Computed values

LDA predicts that a two-dimensional (2D) nanosheet of HfSTe [Pm] (2-layer stack) has a work function Φ of 5.21 eV.
PBEsol predicts that a VCo$_{2}$NiSi$_{5}$(11$\bar{2}$0) slab [P3m1] (3.8 Å slab) has a N(E) within ~0.2 eV of E$_{F}$ of 0.661 states/eV per atom.
r2SCAN+D3(BJ)-ATM gives Sb on the Te site (Sb$_\text{Te}$) (site 3 of 4) in MgCd$_{3}$Te$_{4}$ [Cm] (1 of 24 replaced) a theoretical largest E$_{g}$ near the Fermi energy of 1.457 eV and a theoretical E$_{gap}$ (HOMO-LUMO) of 0.000 eV.
PBEsol+D3(BJ) predicts that I on the Te site (I$_\text{Te}$) (next to 2 Cd and 2 Zn) in Cd$_{3}$ZnS$_{2}$Te$_{2}$ [Pmm2] (1 of 8 replaced) (remark: doubtful: it includes the strain energy of another functional's geometry) has a substitution energy of 0.39 eV.
PBEsol predicts that a TaPt$_{2}$(001) slab [Pnma] (17.0 Å slab) has a specific surface energy of 2.44 J m-2.
HSEsol predicts that a thin film exposing the (001) face of ZrMnGe (≈14-Å-thick layer with the outermost Zr substituted by Hf, indices in the ordered crystal's lattice basis) (remark: doubtful) has a work function Φ of 3.50 eV.
LDA predicts that Si$_{2}$CGe [Pmc2$_{1}$] has a N(E) within ~0.4 eV of E$_{F}$ of 0.087 states/eV per atom.
LDA predicts that Mg$_{8}$La [I4/mmm] has a N(E) within ~0.2 eV of E$_{F}$ of 0.432 states/eV per atom.
PET-OMat-S (machine-learned potential) gives Cs on the Ba site (Cs$_\text{Ba}$) in BaMgSiS$_{4}$ [P2$_{1}$/m] (1 of 4 replaced) a substitution energy of 2.46 eV.
PBEsol gives the (110) surface of RhNi4 [I4/mmm] (5.4 Å film) a N(E) within ~0.2 eV of E$_{F}$ of 1.714 states/eV per atom, a spin polarisation of the electronic states near the Fermi level of -46.94 % and a largest local spin magnetic moment μ$_{spin}$ of 0.749 Bohr magnetons.
BEEF-vdW predicts that Ta substituting for Cu in CaCuO2 [P4/mmm] (1 in 8) (remark: doubtful: it includes the strain energy of another functional's geometry) has a substitution energy of -3.86 eV.
HSE06 gives a neutral Pb-on-Se antisite (site 3 of 3) in Pb5SSe3Te [Cm] (30-atom cell, from the pure elements) (remark: doubtful: it includes the strain energy of another functional's geometry) a formation energy E$_{f}$ of 3.17 eV.
MS2 gives CsKSr2STe2 [Cm] a m$_{e}$* of 0.31 mₑ.
MACE-MPA-0 (machine-learned potential) predicts that Cu substituting for Ir in Hf2MnIr [Fm-3m] (1 in 8) has a substitution energy of 2.05 eV.
r2SCAN predicts that a neutral vacancy on the Te sublattice (V$_\text{Te}$) (site 2 of 2) in Rh$_{2}$Te [P31m] (in the rhodium-rich limit, using a cell of 27 atoms) has a formation energy E$_{f}$ of 2.59 eV.
PBEsol predicts that a NbTi$_{2}$SiC$_{4}$(11$\bar{2}$0) slab [P3m1] (8.1 Å slab) has a specific surface energy of 2.02 J m-2.
evGW0@r2SCAN gives La$_{3}$CuGeS$_{7}$ [P6$_{3}$] a theoretical largest E$_{g}$ near the Fermi energy of 3.709 eV and a theoretical E$_{gap}$ (HOMO-LUMO) of 3.709 eV. When it is measured, the band gap is 2.57 eV (hexagonal, approximate value).
r2SCAN+rVV10 predicts that a VCr$_{3}$(001) slab [Cmcm] (6.0 Å slab) has a N(E) within ~0.2 eV of E$_{F}$ of 1.191 states/eV per atom.
PBEsol+D3 gives Cl on the O site (Cl$_\text{O}$) (2-fold site) in Ba$_{3}$CaGe$_{2}$O$_{8}$ [P$\bar{3}$m1] (1 of 16 replaced) a total spin magnetic moment of the cell of 1 Bohr magnetons and a largest local spin magnetic moment μ$_{spin}$ of 0.407 Bohr magnetons.
r2SCAN gives Ir5Rh4Co [P4/mmm] (remark: doubtful) a polycrystalline shear modulus in the Voigt-Reuss-Hill approximation of 189.3 GPa, an isotropic Young's modulus in the Voigt–Reuss–Hill (VRH) scheme of 473.3 GPa, an elastic constant C$_{11}$ of 590.2 GPa, an elastic constant C$_{12}$ of 138.3 GPa, an elastic constant C$_{13}$ of 222.5 GPa and an elastic constant C$_{33}$ of 493.4 GPa.
PBEsol gives a thin film exposing the (110) face of Ce$_{4}$N$_{2}$Se$_{3}$ (thickness ≈ 8 Å, S substituted for the outermost Se) a theoretical E$_{g}$ of 0.00 eV.
PBEsol predicts that neutral Mo on the Nb site (Mo$_\text{Nb}$) (next to 4 Mo and 4 Nb) in Nb$_{2}$VMo [F$\bar{4}$3m] (32-atom simulation cell, with respect to the elemental phases) has a formation energy E$_{f}$ of -0.28 eV.
MACE-MPA-0 (machine-learned potential) gives Ag$_{2}$Cu$_{4}$As$_{2}$Se$_{3}$S$_{5}$ [Cm] a transverse acoustic velocity v$_{T}$ in polycrystalline form of 1.818 km s⁻¹ and an elastic-constant Debye temperature T$_{D}$ of 220.2 K.
rev-vdW-DF2 gives Zn on the Mg site (Zn$_\text{Mg}$) (site 5 of 5) in Mg$_{15}$Y [P$\bar{6}$m2] (1 of 30 replaced) a N(E) within ~0.4 eV of E$_{F}$ of 0.441 states/eV per atom.
r2SCAN predicts that GaFe$_{3}$N$_{4}$ [P$\bar{4}$3m] (remark: doubtful: a missing or small moment may come from starting with too little spin, or none) has a N(E) within ~0.4 eV of E$_{F}$ of 0.481 states/eV per atom and an E$_{mix}$ (ref. GaN and FeN, both F$\bar{4}$3m) of 208.5 meV atom⁻¹.
HSE06 gives monoclinic Pb3SSeTe [C2/m, No. 12] a theoretical E$_{g}$ of 0.75 eV.
PET-OMAD-S (machine-learned potential) gives Ga on the Cd site (Ga$_\text{Cd}$) in Sr$_{2}$CdO$_{3}$ [Imm2] (1 of 5 replaced) a substitution energy of -1.06 eV.
DD-RSH-CAM gives a neutral P vacancy (site 1 of 2) in RbNaMg2P2 [P4mm] (24-atom cell) a theoretical E$_{gap}$ (HOMO-LUMO) of 0.000 eV.
MS2 gives a sheet of Ga2TeSe [P3m1] (2 layers) (remark: doubtful: the run may have ended in a false, metastable or unconverged electronic or spin state) a theoretical E$_{g}$ of 1.25 eV. Measurements on GaTe0.5Se0.5 (alloy, monoclinic, C2/m) find a band gap of 1.8 eV (nanostructure, photoluminescence).
r2SCAN+rVV10 gives Cr substituting for Cd in CdIn2O4 [I41/amd] (1 in 4) (remark: doubtful: the moment doesn't fit the electron count, so bands are partly filled on this k-mesh) a total spin magnetic moment of the cell of 3.778 Bohr magnetons and a largest local spin magnetic moment μ$_{spin}$ of 3.138 Bohr magnetons.
WC gives the (11-20) surface of Mn2AuC [R-3m] (5.8 Å film) a N(E) within ~0.2 eV of E$_{F}$ of 0.576 states/eV per atom, a spin polarisation of the electronic states near the Fermi level of -28.46 % and a largest local spin magnetic moment μ$_{spin}$ of 3.044 Bohr magnetons.
r2SCAN+rVV10 predicts that Sn$_{2}$Te$_{3}$ [Pnma] has an atomic volume of 32.8 Å³/atom.